Computed values

With HSE12s, we obtain for CdCu₂GeSSe₃ (space group Cm) (at 1 GPa) a calculated smallest direct gap of 1.289 eV.
Calculations on Al₂PAsO₈ (space group Cmmm) with TASK yield a calculated smallest direct gap of 3.370 eV.
With HSEsol+SOC, we obtain for SnPb₃S₄ (space group R3̄m) (remark: doubtful: the gap is so narrow that the bands may be crossed or inverted) a calculated smallest direct gap of 0.085 eV.
With r2SCAN, we obtain for SnSi₃ (space group P3m1) a calculated smallest direct gap of 0.374 eV.
With WC, we obtain for orthorhombic perovskite TiBaO₃ (+4.5% shear strain between [010] and [001]) (remark: doubtful: the cell may not be fully relaxed) a calculated smallest direct gap of 2.398 eV. Experimentally, unstrained TiBaO3 (P4mm) has a smallest direct gap of 3.05 eV (298 K, optical absorption).
With evGW@r²SCAN, we obtain for ZnCdS₂ (space group P6₃mc) a calculated smallest direct gap of 2.914 eV.
Calculations on In₃Hg₂CdSb₃Se₃ (space group Cm) with HSE06 yield a calculated smallest direct gap of 0.210 eV.
With PBEsol, we obtain for ZnMgO₂ (space group Pmmn) (+1.5% biaxial strain in the (100) plane, other dimensions held) a calculated smallest direct gap of 2.629 eV. Experiment gives ZnMgO2 (alloy, P63mc) a band gap of 4.5 eV (film).